First-principles data

Bi2AuO2I3 [P4/nmm] by r2SCAN+rVV10 -> net magnetization 0.0 μB per atom
Na₃CuF₅ [C2/c, monoclinic] by r2SCAN -> mean atomic volume 13 Å3/atom
CrO(OH) [Pmn2₁, orthorhombic] by r2SCAN+U -> calculated direct band gap 3.13 eV
Li₃CoO₃ [P1, triclinic] by HSE06 -> calculated direct band gap 4.22 eV
L21 Co₂MnSn by PBE -> net magnetization 1.3 μB per atom; vs lab value: saturation moment per atom = 1.27 μB (saturation magnetisation)
Na4Ba3N [P63/m] by r2SCAN -> net magnetization 0.0 μB per atom
InSnTe [P-3m1, trigonal] by HSE06 -> calculated direct band gap 0.46 eV
NaGaS₂ [I-42d, tetragonal] by r2SCAN -> D_calc 2.86 g cm⁻³, E_hull (compound itself excluded from the hull) -50 meV per atom, cohesive energy (E_coh) 3.59 eV/atom
NiPtAl [C2/m, monoclinic] by PBE -> net magnetization 0.0 μB per atom
NaZn4Sb2As [R-3m] by r2SCAN -> D_calc 5.43 g cm⁻³, cohesive energy (E_coh) 2.06 eV/atom, total density of states (TDOS) at EF 0.19 per eV per atom
alpha-CsPbI₃ by an optimally tuned hybrid (PBE-based, with a spin-orbit correction) -> calculated Eg,dir − Eg,fund (OT hybrid functional) 0.00 eV
MoO2F [Cmcm] by r2SCAN+rVV10 -> calculated direct band gap 0.95 eV